crystal	symmetry	system	measured	functional	remark	result
Sc2Ti2Ni7Pd5	I-42m	-	-	DFT (LDA)	-	density of states within about 0.4 eV of the Fermi level 0.778 states/eV per atom
Ag3Zn4Al2	C2/m	-	-	DFT (LDA)	-	density of states within about 0.4 eV of the Fermi level 0.315 states/eV per atom
Ta2WAl	P4/mmm	(1 1 0) facet, thickness t = 4.7 Å	-	DFT-r2SCAN	-	surface energy 2.28 J/m²
Ca3YAu4	Im-3m	-	-	LDA (VWN)	-	density of states within about 0.4 eV of the Fermi level 0.644 states/eV per atom
Ca2Ni3As4	P4mm	-	-	DFT-r2SCAN	-	density of states within about 0.4 eV of the Fermi level 0.521 states/eV per atom
YPd3Au4	Immm	-	-	r2SCAN+SOC	-	density of states within about 0.2 eV of the Fermi level 0.371 states/eV per atom
TiPd5Sb	P4/mmm	point defect Pd_Sb^0, 28-atom supercell, referenced to the pure elements	-	PET-OMAD-S (machine-learned potential)	-	defect formation energy 1.71 eV
La2ScPt4Ga3	P-4m2	neutral C interstitial, 30-atom cell, from the pure elements	-	DFT-r2SCAN	-	defect formation energy 1.13 eV
YLuLa6O2	Pmma	-	-	HSE12s	-	computed band gap 0.00 eV
MgCd6Se6Te	R3m	point defect Te_i^0, periodic cell with 42 atoms	-	DFT-r2SCAN	-	largest shift of a host atom 1.065 Å
TlO4Br	Pnma	(0 0 1) facet, thickness t = 3.8 Å	-	DFT-r2SCAN	-	ionization potential 7.84 eV
wurtzite ZnTe	P63mc	point defect Ag_Zn, 1/18 substitution	ZnTe (P63mc): band gap = 2.3 eV (nanostructure, micro-photoluminescence of single nanowires at room temperature)	TASK	-	computed widest gap near the Fermi level 2.454 eV; computed gap between filled and empty levels 0.000 eV
Hf2Ta3Nb3C8	C2/m	point defect Zr_Hf, 1/4 substitution	-	DFT-r2SCAN	-	substitution energy 0.17 eV
HfTiTe4	P2/m	sheet, 3 layers	-	optB88-vdW	-	cleavage energy 0.39 J/m²
FeNi3Ga12	Amm2	-	-	DFT (LDA)	-	density of states within about 0.4 eV of the Fermi level 0.371 states/eV per atom
InGaPSb	P-4m2	point defect As_Sb (next to 4 Ga), 1/8 substitution	-	DFT-r2SCAN	-	substitution energy -0.46 eV
Mo2V2S3Te5	P3m1	point defect v_S^0 (site 2 of 3), periodic cell with 36 atoms	-	r2SCAN+rVV10	-	mean outward shift of the defect site's first shell of neighbours 0.582 Å; largest shift of a host atom 1.966 Å
VPt3Zn2	P4/mmm	-	-	DFT (LDA)	-	density of states within about 0.2 eV of the Fermi level 0.519 states/eV per atom
InGa4Al	C2/m	(0 1 0) facet, thickness t = 9.6 Å	-	DFT-r2SCAN	-	work function 4.36 eV
SrMgRh2Ge2	P4mm	neutral Rh vacancy, 24-atom cell	-	WC	-	density of states within about 0.4 eV of the Fermi level 0.451 states/eV per atom
Nb5W4	I4/mmm	-	-	DFT-PBEsol	-	volume 16.6 Å³ per atom
Ta4PtNi	P4/mcc	(1 0 1) facet, thickness t = 3.9 Å	-	DFT-HSE06	doubtful: it includes the strain energy of another functional's geometry	surface energy 2.79 J/m²
NbCu2	P6/mmm	(11-20) facet, thickness t = 6.4 Å	-	DFT-PBEsol	-	surface energy 2.45 J/m²
Mg3Sc4Rh	P4/mmm	(1 1 0) facet, thickness t = 9.2 Å	-	r2SCAN+D3(BJ)-ATM	-	density of states within about 0.2 eV of the Fermi level 0.911 states/eV per atom; largest spin moment on one atom 0.496 μB